Benchmark for C5H7N3O4 (P-1)

Volume
- calculated, r²SCAN+rVV10: 9.25 Å³/atom
- lab: 9.92 Å³/atom (173 K, diffraction)